{"formula": "Cs2Ga2Bi2O", "sg": "C2/m, no. 12", "xc": "SevenNet-l3i5 (machine-learned potential)", "elastic Debye temperature [K]": 121.3}
{"formula": "RbNa2CuO2", "sg": "I4mm", "xc": "DFT (PBEsol)", "electron effective mass [m_e]": 0.62}
{"formula": "ordered Mg0.2Cd0.8Se", "sg": "R3m, no. 160", "xc": "DFT (PBEsol)", "volume [Å³/atom]": 27.7}
{"formula": "rock-salt BaSe", "sg": "Fm-3m", "measured": "volume 35.94 Å³/atom (diffraction)", "xc": "vdW-DF3-opt1", "volume [Å³/atom]": 35.4}